{"compound": "Al1 O3 Sc1", "space_group": "#167", "method": "MACE-MPA-0 (machine-learned potential)", "cell volume per atom [Å³/atom]": 9.6, "experimental value": "Al1 O3 Sc1 (Pnma): volume 9.30 Å³/atom (293 K, diffraction)"}
{"compound": "Hf3 Pd2 Zn1", "space_group": "#99", "method": "PBEsol", "calculated E_gap [eV]": 0.00}
{"compound": "Cu1 Ge1 P2", "space_group": "#122", "system": "+1% biaxial strain in the (001) plane", "method": "r2SCAN", "near-Fermi-level density of states (DOS, window half-width ≈ 0.2 eV) [states/eV per atom]": 0.495, "ΔE vs. the undeformed cell [meV/atom]": 1.106, "mean in-plane stress (negative in compression) [GPa]": 1.030}
{"compound": "As1 Au4 Bi1 In2", "space_group": "#139", "method": "HSE06", "remark": "doubtful: it relaxed to a cell whose proportions differ from the given one's by over 8%", "cell volume per atom [Å³/atom]": 22.7}
{"compound": "Co1 Ga1 Ge1", "space_group": "#129", "method": "HSE06", "remark": "doubtful", "cell volume per atom [Å³/atom]": 14.3}
{"compound": "As2 In5 N1 P2", "space_group": "#160", "system": "-0.8% biaxial strain in the (0001) plane", "method": "r2SCAN", "cell volume per atom [Å³/atom]": 24.4}
{"compound": "HfRh2Pt", "space_group": "P4/mmm", "method": "PBEsol", "calculated E_gap [eV]": 0.00}
{"compound": "Au1 Hf1 Pt2", "space_group": "#139", "method": "r2SCAN", "near-Fermi-level density of states (DOS, window half-width ≈ 0.4 eV) [states/eV per atom]": 0.278, "maximum phonon frequency at Γ (simulation cell) [cm⁻¹]": 167.0}
{"compound": "Co1 Mn1 Zn4", "space_group": "#123", "system": "-3% uniaxial strain along [100]", "method": "PBEsol", "c [Å]": 10.32, "crystal density [g/cm^3]": 8.305, "average distance from each atom to its closest neighbor [Å]": 2.514, "shortest center-to-vertex distance in the Mn coordination polyhedron [Å]": 2.574, "d_max from Mn to its first coordination shell [Å]": 2.724, "mean lateral strain ε_lat [%]": 1.371}
{"compound": "Al1 In2 S2 Te2", "space_group": "#8", "method": "PBEsol", "lowest Γ-point phonon frequency excluding acoustic modes (imaginary reported as negative) [cm⁻¹]": 26.53}
{"compound": "As2 Cs2 K2 Zn1", "space_group": "#166", "method": "PBEsol", "remark": "doubtful", "ε(0)": 9.4}
{"compound": "At1 Bi1 S1", "space_group": "#11", "system": "+3% uniaxial strain along [100]", "method": "PET-MAD-S 1.6+D3(BJ) (machine-learned potential)", "lowest Γ-point phonon frequency excluding acoustic modes (imaginary reported as negative) [cm⁻¹]": 35.00}
{"compound": "Nowotny–Juza LiZnAs", "method": "PBEsol", "E_form [eV per atom]": -0.50}
{"compound": "rutile CrO2", "space_group": "P42/mnm", "method": "HSE12s", "remark": "not the ground state", "maximum atom-resolved spin moment [Bohr magnetons]": 1.782}
{"compound": "Al4 As4 B1 Sb1", "space_group": "#160", "method": "PBEsol", "E_form [eV per atom]": -0.11}
{"compound": "CsY2TlS4", "space_group": "P-6m2", "system": "on the lattice of CsY2TlSe4", "method": "r2SCAN", "lowest Γ-point phonon frequency excluding acoustic modes (imaginary reported as negative) [cm⁻¹]": 25.29}